Calculated properties

Compound & Space group & System & Functional & Remark & Result & lab value \\
\hline
intermetallic Ta₂NbIn & P4/mmm & - & LDA & - & density of states within about 0.2 eV of the Fermi level 0.573 states/eV per atom & - \\
SrRuPb2O6 & R-3 & - & SevenNet-l3i5 (machine-learned potential) & - & bulk modulus 82 GPa & - \\
BaAlAgGe2 & I-4m2 & - & PBEsol & without LO-TO splitting & highest zone-center phonon frequency 259 cm⁻¹ & - \\
ordered Mg₀.₈Cd₀.₂O & I4/m & - & HSE06 & - & calculated smallest direct gap 4.874 eV & - \\
NbIO₄F₂ & P1 & - & r2SCAN+D3(BJ) & - & mean electronic relative permittivity 3.686; long-wavelength refractive index (mean over directions) 1.920 & - \\
ordered Cd₀.₂₅Hg₀.₇₅Te₀.₂₅S₀.₂₅Se₀.₅ & Amm2 & - & Stillinger-Weber (force field) & - & volume 28.6 Å³ per atom & - \\
HfSeH₂ & Pmn2₁ & - & r²SCAN & - & lattice constant a 3.486 Å; lattice constant b 5.001 Å; lattice constant c 5.493 Å; density 8.998 g/cm³; mean distance to the nearest neighbour 2.138 Å; shortest distance from H to its first shell of neighbours 2.007 Å & - \\
ordered In₀.₇₅Ga₀.₂₅Se₀.₅S₀.₅ & R3m & external pressure of 3 GPa & rVV10 & without LO-TO splitting & highest zone-center phonon frequency 287 cm⁻¹ & - \\
double perovskite LiLa₂NbO₆ & - & - & r2SCAN+D3(BJ) & - & mean electron effective mass 2.06 electron masses & - \\
LaY2O4I & P4/mmm & - & PBEsol & - & volume 18.5 Å³ per atom & - \\
zirconium monosulfide (ZrS) & P4/nmm & (110) in-plane biaxial strain of +1.6% & rSCAN & doubtful & mean Fermi velocity 4.675 10⁵ m/s & - \\
CsRbGeBr3Cl & I4mm & - & HISS & - & volume 37.4 Å³ per atom & - \\
hafnium platinum selenide Hf₃PtSe₈ & P3̄m1 & (0001) in-plane biaxial strain of -0.8% & rVV10 & - & calculated smallest direct gap 0.999 eV & - \\
diarsenic triselenide (As₂Se₃) & Pnma & at the lattice parameters of As₂S₃ & HSE06+D3(BJ) & - & calculated smallest direct gap 1.256 eV & unstrained As2Se3 (phase not stated): smallest direct gap = 2.0 eV (single crystal, 300 K, optical absorption) \\
Al₅C₃N & P6₃mc & ε_biax = +3% in the (101̄0) plane, all other strains zero & r²SCAN & - & lowest optical phonon at the zone centre (negative if imaginary) 80.52 cm⁻¹; mean electronic relative permittivity 6.697; long-wavelength refractive index (mean over directions) 2.588 & - \\
titanium palladium sulfide TiPdS₂ & P6̄m2 & - & PET-OMat-S (machine-learned potential) & - & shear modulus (Hill average) 34.82 GPa; Young's modulus (Hill average) 91.17 GPa; elastic constant C11 96.52 GPa; elastic constant C12 35.90 GPa; elastic constant C13 57.78 GPa; elastic constant C33 344.2 GPa & - \\
KAgC2 & P4/mmm & -1.5% biaxial strain in the (110) plane & HSE06 & - & lowest optical phonon at the zone centre (negative if imaginary) 66.83 cm⁻¹ & - \\
intermetallic Au₂InSn & R3m & - & PBEsol & - & Drude plasma energy (mean over directions) 7.205 eV; Drude plasma energy (in the basal plane) 7.313 eV; Drude plasma energy (along c) 6.982 eV; resistivity times mean free path, ρλ (mean over directions) 10.69 10⁻¹⁶ Ω m²; resistivity times mean free path, ρλ (in the basal plane) 10.43 10⁻¹⁶ Ω m²; resistivity times mean free path, ρλ (along c) 11.24 10⁻¹⁶ Ω m² & - \\
Pd5Ni & P4/mmm & - & HSE06 & doubtful & formation energy -0.15 eV per atom & - \\
MoSSe & Cm & ε_biax = +2.25% in the (100) plane, all other strains zero & HISS+SOC & - & calculated band gap 1.01 eV & MoSSe (P3m1): optical gap = 1.78 eV (film, 1 layer, 0 K, photoluminescence of the neutral exciton) \\
barium lead oxide Ba₄PbO₅ & I4 & - & PBEsol & - & volume 20.1 Å³ per atom & - \\
ordered Hf₀.₅Ti₀.₅Ge₂ & Amm2 & (001) in-plane biaxial strain of -2.4% & PET-OMat-S (machine-learned potential) & - & energy relative to the unstrained cell 12.92 meV/atom; mean in-plane stress, positive in tension -5.235 GPa & - \\
intermetallic Mn₃MoCo₄ & I4/mmm & - & MACE-MPA-0 (machine-learned potential) & - & shear modulus (Hill average) 79.86 GPa; Young's modulus (Hill average) 197.8 GPa; highest zone-centre vibration of the computed cell 234.7 cm⁻¹; Poisson's ratio (Hill average) 0.239; longitudinal speed of sound in a polycrystal 5.130 km/s; transverse speed of sound in a polycrystal 3.006 km/s & - \\
SrNb2Ir2 & I4/mmm & - & vdW-DF3-opt2 & - & density of states within about 0.2 eV of the Fermi level 0.509 states/eV per atom & - \\